Computed values

| compound | symmetry | case | functional | remark | formation energy [eV per atom] | experiment |
|---|---|---|---|---|---|---|
| rhombohedral sodium bismuth ruthenium oxide NaBiRu$_{2}$O$_{6}$ | R3 | - | WC | doubtful: it includes the strain energy of another functional's geometry | -1.2 | - |
| In2Ga2N3As | Pmm2 | - | DFT-PBEsol | - | -0.1 | - |
| rhombohedral Au$_{3}$NbSe$_{3}$S | R3m | - | SCAN | doubtful: it includes the strain energy of another functional's geometry | -0.4 | - |
| rhombohedral gallium aluminum oxide GaAlO$_{3}$ | R32 | R32 order with 88% unlike pairs | DFT-PBEsol | - | -2.5 | - |
| PbPSe3 | P21/c | - | vdW-DF2 | - | -0.4 | - |
| tetragonal lead copper zinc oxide Pb$_{2}$CuZnO$_{4}$ | P4/mmm | - | MACE-MPA-0 (machine-learned potential) | - | -1.0 | - |
| A15 Mo$_{3}$Ge | Pm$\bar{3}$n | - | DFT-PBEsol | doubtful: it includes the strain energy of another functional's geometry | -0.2 | formation enthalpy -21 kJ/mol |
| trigonal Ge$_{2}$BiInS$_{5}$ | P3m1 | - | rVV10 | - | -0.5 | - |
| trigonal Ga-Al compound GaAl$_{2}$ | P$\bar{3}$m1 | - | DFT-PBE | - | 0.0 | - |
| tetragonal titanium iron tin carbide Ti$_{2}$Fe$_{4}$SnC | P4/mmm | - | DFT-PBEsol | - | 0.1 | - |
| monoclinic Ga$_{6}$As$_{5}$Sb | Cm | - | rSCAN | doubtful: it includes the strain energy of another functional's geometry | -0.4 | - |
| W3Mo | Cmmm | - | PW91 | - | 0.0 | - |
| tetragonal Mn-Co-Ni compound Mn$_{3}$CoNi$_{8}$ | P4/mmm | - | SevenNet-l3i5 (machine-learned potential) | - | -0.1 | - |
| Cu2ZnSnSe4 | I-42m | - | DFT-PBEsol | - | -0.4 | Cu2ZnSnSe4 (I-4): formation enthalpy -392 kJ/mol (calorimetry of direct synthesis from the elements) |
| trigonal aluminum gallium arsenide Al$_{5}$GaAs$_{6}$ | P31m | - | PET-MAD-S 1.6 (machine-learned potential) | - | -0.6 | - |
| NbSSe | R3m | - | r²SCAN+rVV10 | - | -1.1 | - |
| IrPtCu | P3m1 | - | DFT (r2SCAN) | doubtful: it includes the strain energy of another functional's geometry | 0.0 | - |
| monoclinic titanium niobium oxide TiNbO$_{4}$ | P2$_{1}$ | - | MACE-MPA-0 (machine-learned potential) | - | -2.9 | - |
| tetragonal Ti-Mo-Ru compound TiMoRu$_{2}$ | P4/mmm | - | DFT-PBE | - | -0.3 | - |
| rhombohedral In$_{4}$Al$_{3}$P$_{3}$As$_{4}$ | R3m | - | DFT-PBE | - | -0.4 | - |
| ScInO3 | R32 | - | DFT-PBEsol | - | -2.6 | - |
| rhombohedral CaMgPCl | R3m | - | PBE+D3 | doubtful: it includes the strain energy of another functional's geometry | -1.5 | - |
| trigonal GeZn$_{5}$O$_{6}$ | P3m1 | - | DFT-PBE | - | -1.3 | - |
| tetragonal ordered Hf$_{0.25}$Ti$_{0.75}$O$_{2}$ | P$\bar{4}$m2 | - | DFT-PBE | - | -3.0 | - |
| tetragonal SrBaHf2O6 (strontium barium hafnium oxide) | P4/mmm | - | MACE-MPA-0 (machine-learned potential) | - | -3.5 | - |
| HfTiMo2Si4 | Pm | - | DFT (LDA) | doubtful: it includes the strain energy of another functional's geometry | -0.5 | - |
| monoclinic In$_{2}$GeSiO$_{7}$ | Cm | - | PBE+rVV10L | doubtful: it includes the strain energy of another functional's geometry | -2.0 | - |
| orthorhombic Cs$_{2}$FeAsI | Ima2 | - | DFT (LDA) | - | -0.5 | - |
| hexagonal bismuth niobium selenide BiNbSe$_{4}$ | P$\bar{6}$m2 | - | PBE+D3(BJ) | - | -0.3 | - |
| hexagonal ordered Hf$_{0.375}$Zr$_{0.625}$N | P$\bar{6}$m2 | P-6m2 order with 12% unlike pairs | DFT (r2SCAN) | - | -2.0 | - |
| tetragonal barium strontium zirconium oxide BaSr$_{2}$Zr$_{3}$O$_{9}$ | P4/mmm | - | r²SCAN+rVV10 | doubtful: it includes the strain energy of another functional's geometry | -3.7 | - |
| Zr2VCN2 | P3m1 | - | DFT-PBEsol | doubtful: it includes the strain energy of another functional's geometry | -1.4 | - |